Simulation summary

DFT (r2SCAN) run on PbTm2S4 in No. 62 finished: volume = 23.8 Å³ per atom
DFT (r2SCAN) run on Pd3Pb2Te2 in Pmmn finished: volume = 24.5 Å³ per atom; vs experiment: volume 23.04 Å³/atom (diffraction)